Calculated properties

compound & symmetry & case & theory & remark & result & experimental value \\
\hline
HfPbSe2Te2 & - & 2D sheet, in the HfSnSe2Te2 lattice & LDA & - & average DOS within approximately ±0.2 eV of the Fermi level 0.401 states/eV per atom & - \\
B1 YSe & - & +2.4% (001) biaxial strain & LDA & - & average DOS within approximately ±0.2 eV of the Fermi level 0.495 states/eV per atom; mean carrier speed at the Fermi energy 8.298 10⁵ m/s; ΔE vs. the undeformed cell 18.12 meV atom⁻¹; average of the two in-plane principal stresses (tension taken as positive) 5.186 GPa & - \\
cubic CuCoAl2 & Fm-3m, no. 225 & in the IrCoAl2 lattice & r2SCAN & - & average DOS within approximately ±0.2 eV of the Fermi level 0.500 states/eV per atom; mean carrier speed at the Fermi energy 5.227 10⁵ m/s; near-EF spin polarization -43.59 %; max. atomic spin moment ms 0.685 Bohr magnetons & - \\
cubic NiO & Fm-3m, no. 225 & - & PBEsol & not the ground state & average DOS within approximately ±0.2 eV of the Fermi level 0.929 states/eV per atom; arithmetic mean of the Voigt and Reuss shear moduli 53.63 GPa; E_Hill 146.2 GPa; elastic stiffness c11 261.3 GPa; elastic stiffness c12 135.7 GPa; elastic stiffness c44 48.26 GPa & shear modulus = 84 GPa (298 K, fully dense), Young's modulus = 220 GPa (298 K, fully dense), C11 = 271 GPa (298 K, ultrasonic), C12 = 125 GPa (298 K, ultrasonic), C44 = 110 GPa \\
hexagonal MnVC2 & P-6m2, no. 187 & under uniaxial strain of -1% in the [0001] direction & PBEsol & - & average DOS within approximately ±0.2 eV of the Fermi level 0.372 states/eV per atom; mean carrier speed at the Fermi energy 2.363 10⁵ m/s; ΔE vs. the undeformed cell 1.846 meV atom⁻¹; uniaxial tensile stress (negative in compression) -6.918 GPa & - \\
tetragonal Th3Ge2 & P4/mbm, no. 127 & - & PBEsol & - & average DOS within approximately ±0.2 eV of the Fermi level 0.835 states/eV per atom & - \\
monoclinic CoPt2NiSi4 & Pm, no. 6 & +1.5% (001) biaxial strain, out-of-plane dimension fixed & PBEsol & - & average DOS within approximately ±0.2 eV of the Fermi level 0.265 states/eV per atom; ΔE vs. the undeformed cell 8.380 meV atom⁻¹; average of the two in-plane principal stresses (tension taken as positive) 6.428 GPa & - \\
hexagonal ordered Ta0.5Nb0.5C & P-6m2, no. 187 & - & LDA & - & average DOS within approximately ±0.2 eV of the Fermi level 0.454 states/eV per atom; mean carrier speed at the Fermi energy 5.882 10⁵ m/s & - \\
SnZrBi2Br2 & - & 2D sheet & PBEsol & doubtful & average DOS within approximately ±0.2 eV of the Fermi level 0.464 states/eV per atom & - \\
FePd & R-3m & at 1.5 GPa & PBEsol & - & average DOS within approximately ±0.2 eV of the Fermi level 0.853 states/eV per atom; mean carrier speed at the Fermi energy 3.866 10⁵ m/s; near-EF spin polarization -67.23 %; max. atomic spin moment ms 2.881 Bohr magnetons; H − H(CsCl-type) -70.80 meV atom⁻¹ & FePd (P4/mmm) at ambient pressure: ordered moment = 3.01 μB (for Fe, extrapolated from room temperature to 0 K, by neutron diffraction) \\
ZrSnTe4 & - & sheet, +1.6% uniaxial strain along a shortest lattice vector & LDA & - & average DOS within approximately ±0.2 eV of the Fermi level 0.333 states/eV per atom; ΔE vs. the undeformed cell 1.509 meV atom⁻¹; uniaxial stress (tension positive) 0.721 N/m & - \\
orthorhombic AuGaH4 & Cmmm, no. 65 & - & PBE & - & average DOS within approximately ±0.2 eV of the Fermi level 0.014 states/eV per atom & - \\
orthorhombic ordered Ta0.5Nb0.5VN2 & Pmm2, no. 25 & +1% (001) biaxial strain & PBE & doubtful & average DOS within approximately ±0.2 eV of the Fermi level 0.117 states/eV per atom & - \\
trigonal NiCuAl3 & P3m1, no. 156 & - & PBEsol & - & average DOS within approximately ±0.2 eV of the Fermi level 0.203 states/eV per atom & - \\
PdPt3 & Pm-3m & - & rSCAN & - & average DOS within approximately ±0.2 eV of the Fermi level 1.618 states/eV per atom; mean carrier speed at the Fermi energy 3.336 10⁵ m/s & - \\
CaF2-type CoSi2 & - & - & PBE & - & average DOS within approximately ±0.2 eV of the Fermi level 0.333 states/eV per atom; mean carrier speed at the Fermi energy 7.626 10⁵ m/s & - \\